compound & symmetry & case & functional & remark & result & experiment \\
\hline
KTaO3 & Pm-3m & - & vdW-DF-cx & - & G_Hill 129.3 GPa; polycrystalline Young's modulus (Hill) 319.4 GPa; C11 451.4 GPa; C12 75.79 GPa; C44 100.3 GPa; ν (Hill average) 0.235 & shear modulus 124 GPa, Young's modulus 316 GPa, C11 393.6 GPa, C12 102.7 GPa (cubic perovskite, single crystal, Brillouin scattering), C44 107.1 GPa, Poisson's ratio 0.27 \\
As2Nb5Si & C2/c, no. 15 & point defect V_Si^0, 32-atom supercell & PBEsol & doubtful: it relaxed to a cell whose proportions differ from the given one's by over 8% & N(E) within ~0.4 eV of EF 0.561 states/eV per atom & - \\
Cl6HgMnRb2 & I4/mmm, no. 139 & point defect S_Cl, 1 of 18 replaced & PBEsol & not the ground state & total spin moment ms of the cell 14 μB; largest on-site spin moment 4.060 μB & - \\
RuSeTe & P213, no. 198 & point defect Ru_Te^0, 24-site supercell, all Δμ = 0 relative to the elemental phases & PBEsol & - & defect formation enthalpy ΔHf 3.68 eV & - \\
Hf2ZrN2 & R3m & (11-20) surface, 9.6 Å film & r²SCAN & - & N(E) within ~0.2 eV of EF 0.562 states/eV per atom & - \\
SrLaAgSTe2 & Cmcm & Bi substituting for Te, 1 in 12 & r²SCAN & - & a 4.462 Å; b 14.63 Å; unit-cell parameter c 10.99 Å; mean distance between the dopant and the closest atom 2.855 Å; change in cell volume per atom -0.005 % & - \\
NiPd2Rh2 & Cm, no. 8 & - & PBEsol & - & volume 13.4 Å³ per atom & - \\
GaAl4N5 & I-4 & - & PET-MAD-S 1.6+D3(BJ) (machine-learned potential) & - & lowest ω_opt(Γ) (< 0 if imaginary) 257.7 cm⁻¹ & - \\
CaO8Ti2W & C2/m, no. 12 & - & PBEsol & - & S-wave velocity of the polycrystalline material 3.276 km s⁻¹; ΘD (elastic) 472.3 K & - \\
Ce2Ni2Sn & Immm, no. 71 & (001) surface, 3.9-Å-thick slab & v2-sregTM & - & vacuum work function 2.41 eV & - \\
ordered Hf0.5Zr0.5Al2 & F-43m, no. 216 & - & HISS & - & N(E) within ~0.4 eV of EF 0.229 states/eV per atom & - \\
LaRh4Sb3Sr2 & P-4m2, no. 115 & point defect V_Sr^0, 30-atom supercell & OFR2 & - & N(E) within ~0.4 eV of EF 0.648 states/eV per atom & - \\